With GGA-PBE, we obtain for LiTl$_2$InF$_6$ (space group Fm-3m, No. 225) (uniaxial [001] strain of -1%) a theoretical VBM–CBM gap of 4.04 eV. With WC, we obtain for TiPt$_2$CoSi$_4$ (space group Pm, No. 6) a theoretical VBM–CBM gap of 0.00 eV. Calculations on γ-InSe (space group R3m) with PBE+D3 yield an average volume per atom of 30.2 Å^3/atom. Calculations on AlBNAs (space group P-6m2, No. 187) (at a pressure of 0.5 GPa) with CHGNet 0.3.0+D3(BJ) (machine-learned potential) (remark: doubtful: it relaxed to a cell whose proportions differ from the given one's by over 8%) yield an average volume per atom of 16.7 Å^3/atom. With r²SCAN, we obtain for Zr$_2$TiPtSi$_4$ (space group Pm, No. 6) ((001) plane strained biaxially by -3%) an a-axis lattice constant of 4.885 Å, a lattice constant b of 3.605 Å, a lattice constant c of 7.465 Å, a ρ of 6.792 g cm⁻³, an avg. NN distance r$_{NN}$ of 2.460 Å and a shortest Ti–X distance (X in the first shell) of 2.646 Å. Calculations on CaCoSi$_2$O$_6$ pyroxene with r²SCAN yield a maximum spin magnetic moment on a single atom of 2.730 μB. Experimentally, it has an ordered moment of 3.3 μB (for Co, give or take 0.15, by neutron diffraction, on a powder). With GGA-PBEsol, we obtain for ordered Ge$_{0.5}$Si$_{0.5}$O$_2$ (space group Cmmm, No. 65) (at a pressure of 3 GPa) an average volume per atom of 8.5 Å^3/atom. Calculations on AgAu$_2$N (space group P4/mmm, No. 123) ((001) plane strained biaxially by +1%) with PW91 yield a strain energy of 2.669 meV per atom and a mean in-plane stress (negative in compression) of 2.202 GPa. With GGA-PBE, we obtain for double perovskite Cs$_2$AgAsCl$_6$ (uniaxial [001] strain of +2.4%) a strain energy of 0.861 meV per atom and a uniaxial tensile stress (negative in compression) of 0.413 GPa. Calculations on AlGa3N4 (space group P3m1) (-0.75% uniaxial strain along [11-20]) with r²SCAN yield a lowest zone-centre optic mode frequency (negative when imaginary) of 110.4 cm⁻¹. Calculations on Cd$_3$Tl (space group R-3m, No. 166) with GGA-PBE yield an average volume per atom of 25.1 Å^3/atom. Calculations on ordered Zn$_{0.5}$Hg$_{0.5}$Se$_{0.5}$Te$_{0.5}$ (space group R3m, No. 160) (-4.5% biaxial (10-10) strain at constant perpendicular cell length) with GGA-PBE yield a strain energy of 40.39 meV per atom and a mean in-plane stress (negative in compression) of -5.047 GPa. Calculations on WCrGe$_2$Si$_2$ (space group Amm2, No. 38) with LDA yield a ΔH$_f$ of -0.19 eV per atom. Calculations on Hg$_4$Sb (space group R-3m, No. 166) with LAK yield a DOS within ~0.2 eV of E$_F$ of 0.358 states/eV per atom. Calculations on CuS (space group P42/mmc) (+1% biaxial strain in the (001) plane) with revPBE yield an average volume per atom of 19.4 Å^3/atom. Measurements on unstrained CuS (P63/mmc) find a volume of 17.04 Å³/atom (diffraction). With GGA-PBEsol, we obtain for HfVO$_4$ (space group I-4m2, No. 119) (initial symmetry I-4m2) a DOS within ~0.2 eV of E$_F$ of 0.553 states/eV per atom, a degree of spin polarisation around E$_F$ of 94.20 % and a maximum spin magnetic moment on a single atom of 0.993 μB. With r2SCAN+D3(BJ), we obtain for Sn4S2Se3Te3 (space group P3m1) (on the lattice of Pt4S2Se3Te3) a theoretical VBM–CBM gap of 0.00 eV. With r²SCAN, we obtain for LaScHf$_2$O$_7$ (space group C2, No. 5) a theoretical minimum direct band gap of 4.898 eV. With r²SCAN, we obtain for Nb$_5$Ge$_3$ (space group I4/mcm, No. 140) ((001) plane strained biaxially by +2%) a DOS within ~0.4 eV of E$_F$ of 0.418 states/eV per atom, a strain energy of 14.69 meV per atom and a mean in-plane stress (negative in compression) of 6.915 GPa. Calculations on Nb$_3$Co$_3$Ge$_2$Si (space group P-62m, No. 189) with LDA (remark: doubtful) yield a total magnetic moment per atom of 0.00 μB/atom. With LDA, we obtain for h-BN (space group P63/mmc) (-0.8% uniaxial strain along [0001]) an average volume per atom of 8.6 Å^3/atom. Experimentally, unstrained BN (P63/mmc) has a volume of 9.04 Å³/atom (diffraction). Calculations on HfWAlC (space group P-6m2, No. 187) (at a pressure of 4 GPa) with GGA-PBEsol yield an a-axis lattice constant of 3.085 Å, a lattice constant c of 13.74 Å, a ρ of 11.77 g cm⁻³, an avg. NN distance r$_{NN}$ of 2.321 Å, a shortest Al–X distance (X in the first shell) of 2.755 Å and a first-shell Al bond distance (max.) of 3.085 Å. Calculations on CaMnF$_4$ (space group I4/mcm, No. 140) ((001) plane strained biaxially by +2.4%) with GGA-PBE yield an average volume per atom of 13.9 Å^3/atom. Calculations on SiGe (space group P-3m1) (+1.2% biaxial strain in the (0001) plane) with Tersoff (force field) yield a lowest zone-centre optic mode frequency (negative when imaginary) of 84.30 cm⁻¹. Calculations on Hg$_6$S$_3$Te$_2$Se (space group P31m, No. 157) with GGA-PBE yield a bulk modulus B of 41 GPa. Calculations on PbZnS$_2$ (space group P3m1, No. 156) with PET-MAD-S 1.6 (machine-learned potential) (remark: without LO-TO splitting) yield an ω$_{max}$(Γ) of 299 cm⁻¹. Calculations on Ba$_2$OI$_2$ (space group Ibam, No. 72) (-2.25% biaxial (001) strain at constant perpendicular cell length) with GGA-PBE yield an avg. NN distance r$_{NN}$ of 2.931 Å, a shortest Ba–X distance (X in the first shell) of 2.530 Å and a first-shell Ba bond distance (max.) of 2.530 Å. Calculations on GeSi$_2$N$_4$ (space group Pm, No. 6) ((100) plane strained biaxially by -1%) with HSE06@PBE yield a theoretical VBM–CBM gap of 5.35 eV. With rev-vdW-DF2, we obtain for GeSb$_2$S$_2$Te$_2$ (space group R-3m, No. 166) a ΔH$_f$ of -0.09 eV per atom. With PBE+D3, we obtain for LiHgB$_2$ (space group P-6m2, No. 187) (at a pressure of 6 GPa) a theoretical VBM–CBM gap of 0.00 eV. With PET-OMat-S (machine-learned potential), we obtain for YInGaSb$_3$ (space group C2/m, No. 12) a lowest zone-centre optic mode frequency (negative when imaginary) of -35.06 cm⁻¹. Calculations on ZnSnO3 (space group R32) with GGA-PBEsol yield a conduction-band effective mass of 0.18 m0.